Ag4BrCl6 (Cm) by r²SCAN+rVV10 → computed band gap 0.00 eV
CrTaO4 (C2/m, monoclinic) by r²SCAN+U → computed band gap 2.61 eV [measured: CrTaO4 (alloy, P42/mnm): band gap = 2.82 eV (UV-vis diffuse reflectance)]
CaCrNpO6 (C2/c, monoclinic) by hybrid DFT (HSE06) → computed band gap 2.36 eV
Gd3TaO7 (Cmcm, orthorhombic) by hybrid DFT (HSE06) → computed band gap 4.83 eV
Hg2BrF2 (P-1, triclinic) by hybrid DFT (HSE06) → computed band gap 2.80 eV
KBeVTe3 (P21/m) by hybrid DFT (HSE06) → computed band gap 0.17 eV
Ag3TcBr6Cl2 (C2/m, monoclinic) by r²SCAN+rVV10 → computed band gap 0.00 eV
TiPdAl2 (P4/mmm, tetragonal) by DFT (r2SCAN) → computed band gap 0.00 eV
PmTb4N5 (I4/m, tetragonal) by DFT (r2SCAN) (remark: 4f levels left out) → computed band gap 0.28 eV
rock salt CaSe by GW (G₀W₀@r²SCAN) → computed band gap 4.00 eV [measured: band gap = 3.85 eV]
C20H15Br2NO (P-1, triclinic) by hybrid DFT (HSE06) → computed band gap 3.16 eV
KEuIrH6 (F-43m, cubic) by hybrid DFT (HSE06) → computed band gap 2.39 eV
Rb(O2)3F2 (C2/m, monoclinic) by r²SCAN+rVV10 → computed band gap 0.00 eV
Sr2SnSbP (P21/m, monoclinic) by r²SCAN+rVV10 → computed band gap 0.66 eV
SrFeN3 (Cmcm) by DFT (r2SCAN) → computed band gap 0.19 eV
Sr3CaSb2S (Immm) by hybrid DFT (HSE06) → computed band gap 1.40 eV